Simulation summary

Task: estimate the MS0 result for a film, in (100) orientation, of YZrAs (with a thickness of about 8 Å, orientation given in the ordered crystal's own axes).
Answer: calculated Eg 0.00 eV

Q: What does HSE06 give for the (001) surface of Hf2TiC2 (C2/m) (17.6 Å film)?
A: The calculated Eg is 0.00 eV.

Task: estimate the HISS result for a Co2Ge(100) slab (#62) (t_film = 4.9 Å).
Answer: calculated Eg 0.00 eV
When bulk Co2Ge (hexagonal, P63/mmc) is measured, the band gap is 0 eV (metallic, no gap).

Task: estimate the PBEsol result for AgBSe2 (#122).
Answer: calculated Eg 1.63 eV

Task: estimate the SCC-DFTB (tight binding) result for the (311) surface of Ag (Fm-3m) (8.6 Å film).
Answer: calculated Eg 0.00 eV
As measured, bulk Ag (Fm-3m) has a band gap of 0 eV (a metal, no gap).

Q: What does HISS give for a Sc3Cu(010) slab (#71) (t_film = 7.1 Å)?
A: The calculated Eg is 0.00 eV.

Q: What does HSE06+D3 give for orthorhombic SiSe2 (remark: doubtful: it relaxed to a cell whose proportions differ from the given one's by over 8%)?
A: The calculated Eg is 2.94 eV.
When SiSe2 (phase not stated) is measured, the band gap is 2.4 eV.

Q: What does HSE06 give for a film, in (110) orientation, of Cs2LiFeCl6 (film thickness ~14 Å) (remark: not the ground state)?
A: The calculated Eg is 2.63 eV.

Task: estimate the HSE06 result for a Ta3Al(001) slab (#63) (t_film = 4.7 Å).
Answer: calculated Eg 0.00 eV
Experimentally, bulk Ta3Al (phase not stated) has a band gap of 0 eV (metallic, no gap).

Task: estimate the LDA result for YIrGa (Pnma).
Answer: calculated Eg 0.00 eV

Q: What does HSE06 give for a BaCuSi(11-20) slab (#187) (t_film = 12.3 Å)?
A: The calculated Eg is 0.00 eV.

Task: estimate the r2SCAN result for a CoMnS3(010) slab (#11) (t_film = 6.5 Å).
Answer: calculated Eg 0.00 eV

Task: estimate the HSE06 result for CsAuS2 (#127).
Answer: calculated Eg 2.13 eV

Q: What does HISS give for a BaMgAsH(11-20) slab (#156) (t_film = 9.0 Å)?
A: The calculated Eg is 2.61 eV.

Q: What does HSEsol give for a distorted perovskite CaHfS3(100) slab (t_film = 3.5 Å)?
A: The calculated Eg is 1.34 eV.

Task: estimate the r2SCAN result for a film, in (100) orientation, of Ti2MoAl3 (around 8 Å in thickness, indices relative to the ordered structure's axes, outermost Al exchanged for Ge).
Answer: calculated Eg 0.00 eV